Computed values

crystal	symmetry	system	method	calculated band gap [eV]	measured
orthorhombic LaI3	Cmcm, orthorhombic	-	HSE06+D3(BJ)	2.68	band gap 3.3 eV
tetragonal TiMnO4	I-4m2, tetragonal	(100) face, film thickness 7.4 Å	DFT-HSE06	2.09	-
monoclinic Y4SnTe4	C2/m, monoclinic	(010) face, film thickness 8.6 Å	DFT-r2SCAN	0.50	-
Mg4PdBi	C2/c	(001) surface, 7.9 Å film	DFT-HSE06	0.00	-
hexagonal CrRh5	P-62m, hexagonal	(10-10) face, film thickness 4.0 Å	DFT-r2SCAN	0.00	-
monoclinic Pt4Cu3Al	C2/m, monoclinic	(100) face, film thickness 9.9 Å	DFT-HSE06	0.00	-
tetragonal LaSc2Al3	P4/mmm, tetragonal	(110) face, film thickness 9.8 Å	DFT-HSE06	0.00	-
triclinic K3Rb5Pd4S4Se4	P1, triclinic	-	DFT-r2SCAN	1.19	-